{"formula": "InRh₂Ti", "sg": "P4/mmm", "xc": "r²SCAN+rVV10", "formation energy [eV atom⁻¹]": -0.73}
{"formula": "Ta3Mo5", "sg": "Cmmm", "xc": "DFT (LDA)", "density of states within about 0.2 eV of the Fermi energy [states/eV per atom]": 0.525}
{"formula": "GeMgN₄Sc₂", "sg": "I-42m", "xc": "PET-OMat-S+D3(BJ) (machine-learned potential)", "elastic stiffness coefficient c44 [GPa]": 67.20, "Poisson's ratio from the Hill-averaged bulk and shear moduli": 0.333, "polycrystalline P-wave velocity [km/s]": 7.477, "polycrystalline transverse sound velocity [km/s]": 3.742, "elastic Debye temperature θ_D [K]": 529.5}
{"formula": "Zr2Ti2SnSb", "sg": "I4mm", "xc": "WC", "density of states within about 0.2 eV of the Fermi energy [states/eV per atom]": 0.863}
{"formula": "Be₂Se₃TeZn₂", "sg": "Pm", "case": "+2% biaxial strain in the (100) plane", "xc": "DFT-PBEsol", "lowest ω_opt(Γ) (< 0 if imaginary) [cm⁻¹]": 52.58, "average electronic part of the relative permittivity": 7.119, "long-wavelength refractive index n_∞ averaged over polarisation directions": 2.668}
{"formula": "Ga4Sn3GeSe4", "sg": "Cm", "xc": "HSE06+D3(BJ)", "remark": "doubtful: it includes the strain energy of another functional's geometry", "ΔH_mix relative to GaGeSe (R-3m) and GaSnSe (R-3m) [meV/atom]": 4.262}
{"formula": "Al4SbBi3", "sg": "P-43m", "xc": "PET-OMAD-S (machine-learned potential)", "polycrystalline P-wave velocity [km/s]": 3.537, "polycrystalline transverse sound velocity [km/s]": 2.061, "elastic Debye temperature θ_D [K]": 216.0}
{"formula": "AuCu₄Hf", "sg": "F-43m", "case": "+2% biaxial strain in the (001) plane, other dimensions held", "xc": "mBEEF", "calculated energy gap [eV]": 0.00}
{"formula": "L12 AlPt₃", "case": "-0.8% biaxial strain in the (110) plane", "xc": "DFT-PBEsol", "remark": "without LO-TO splitting", "maximum zone-center phonon frequency (no LO-TO splitting) [cm⁻¹]": 231}
{"formula": "AlFeO₄", "sg": "P2₁/c", "case": "on the lattice of RuAlO4", "xc": "DFT-PBEsol", "lowest ω_opt(Γ) (< 0 if imaginary) [cm⁻¹]": 109.1}
{"formula": "MgHgZn3S3Te2", "sg": "Cm", "xc": "DFT-HSE06", "average of the 4 shortest interatomic distances from the Mg site [Å]": 2.617}
{"formula": "MoPtTa₂", "sg": "Fm-3m", "xc": "SevenNet-l3i5 (machine-learned potential)", "remark": "without LO-TO splitting", "maximum zone-center phonon frequency (no LO-TO splitting) [cm⁻¹]": 109}
{"formula": "AuCaLaPd", "sg": "Amm2", "case": "on the lattice of CaLaPdCu", "xc": "HSEsol", "density of states within about 0.2 eV of the Fermi energy [states/eV per atom]": 0.509, "Fermi-surface average of v_F [10⁵ m/s]": 4.929}
{"formula": "AuNiPdTi", "sg": "I-4m2", "xc": "DFT-r2SCAN", "remark": "without LO-TO splitting", "maximum zone-center phonon frequency (no LO-TO splitting) [cm⁻¹]": 229}
{"formula": "CdF₆SrZn", "sg": "P312", "xc": "mBEEF", "calculated smallest valence-to-conduction band gap at the same k-point [eV]": 5.157}
{"formula": "CSi₆Sn", "sg": "Pm", "case": "-1.5% biaxial strain in the (100) plane", "xc": "DFT-r2SCAN", "distance from Sn to its farthest first-shell neighbor [Å]": 2.583, "strain perpendicular to the (100) plane [%]": 0.461}
{"formula": "Mg₅O₆Zn", "sg": "P-6m2", "case": "+2% biaxial strain in the (11-20) plane, other dimensions held", "xc": "DD-r²SCANH", "calculated smallest valence-to-conduction band gap at the same k-point [eV]": 5.882}
{"formula": "Hf₂O₇Pb₂Sr", "sg": "I4/mmm", "xc": "WC", "atomic volume [Å³ per atom]": 14.7}
{"formula": "TiZnZr", "sg": "P4/mmm", "xc": "DFT-HSE06", "B_0 [GPa]": 111}
{"formula": "SrLuAgS3", "sg": "Cmcm", "xc": "DFT-r2SCAN", "average electronic part of the relative permittivity": 5.867, "long-wavelength refractive index n_∞ averaged over polarisation directions": 2.422}
{"formula": "AlBa₂O₆Ru", "sg": "Fm-3m", "xc": "DFT-PBEsol", "remark": "not the ground state", "density of states within about 0.2 eV of the Fermi energy [states/eV per atom]": 0.249, "degree of spin polarisation around E_F [%]": 41.67, "Voigt–Reuss–Hill shear modulus [GPa]": 100.0, "aggregate Young's modulus Y (VRH) [GPa]": 251.2, "elastic stiffness coefficient c11 [GPa]": 268.3, "elastic stiffness coefficient c12 [GPa]": 123.3}
{"formula": "AsCo₃Mg₂", "sg": "R-3m", "xc": "DFT-HSE06", "remark": "doubtful: the run may have ended in a false, metastable or unconverged electronic or spin state; without LO-TO splitting", "maximum zone-center phonon frequency (no LO-TO splitting) [cm⁻¹]": 332}
{"formula": "Al₄AsGaSb₄", "sg": "Imm2", "xc": "DFT-r2SCAN", "conduction-band effective mass [m_e]": 0.14}
{"formula": "CdMgO₅Zn₃", "sg": "Imm2", "xc": "DFT-PBEsol", "remark": "doubtful", "static dielectric constant κ": 10.2}
{"formula": "ordered In₀.₂Al₀.₈P", "sg": "R3m", "case": "-0.5% biaxial strain in the (0001) plane", "xc": "DFT-r2SCAN", "remark": "without LO-TO splitting", "maximum zone-center phonon frequency (no LO-TO splitting) [cm⁻¹]": 480}
{"formula": "Sc₄Se₇Sn", "sg": "P-3m1", "xc": "DFT (LDA)", "lowest ω_opt(Γ) (< 0 if imaginary) [cm⁻¹]": 16.06}
{"formula": "InAlP2", "sg": "R3m", "case": "+1% biaxial strain in the (11-20) plane", "xc": "DFT-PBEsol", "remark": "doubtful", "average electronic part of the relative permittivity": 9.598, "long-wavelength refractive index n_∞ averaged over polarisation directions": 3.098, "experimental value": "InAlP2 (alloy, F-43m): refractive index = 2.9251 (film, at 1735.21 nm, spectroscopic ellipsometry at 1.735 µm)"}
{"formula": "FeIr₆Ru", "sg": "Cmmm", "xc": "HISS", "remark": "not the ground state", "net magnetization [μ_B/atom]": 0.64}
{"formula": "Hg₂SeTe₂Zn", "sg": "Imm2", "xc": "DFT-r2SCAN", "formation energy [eV atom⁻¹]": -0.34}
{"formula": "rock-salt indium nitride", "case": "-1.5% uniaxial strain along [110]", "xc": "DFT-PBEsol", "remark": "without LO-TO splitting", "maximum zone-center phonon frequency (no LO-TO splitting) [cm⁻¹]": 298, "experimental value": "InN (F-43m): highest zone-centre phonon = 457 cm⁻¹ (film, Raman scattering)"}
{"formula": "Zr3C2As", "sg": "P63/mmc", "case": "on the lattice of Ti3C2As", "xc": "DFT-r2SCAN", "ab-plane electron-phonon resistivity at 300 K [μΩ-cm]": 21.33, "c-axis electron-phonon resistivity at 300 K [μΩ-cm]": 23.66, "electron-phonon mass enhancement parameter λ": 0.526, "mean free path of electrons at 300 K [nm]": 6.422}
{"formula": "As₃CuPb₂", "sg": "Cc", "case": "+1.5% biaxial strain in the (010) plane", "xc": "DFT (LDA)", "atomic volume [Å³ per atom]": 27.3}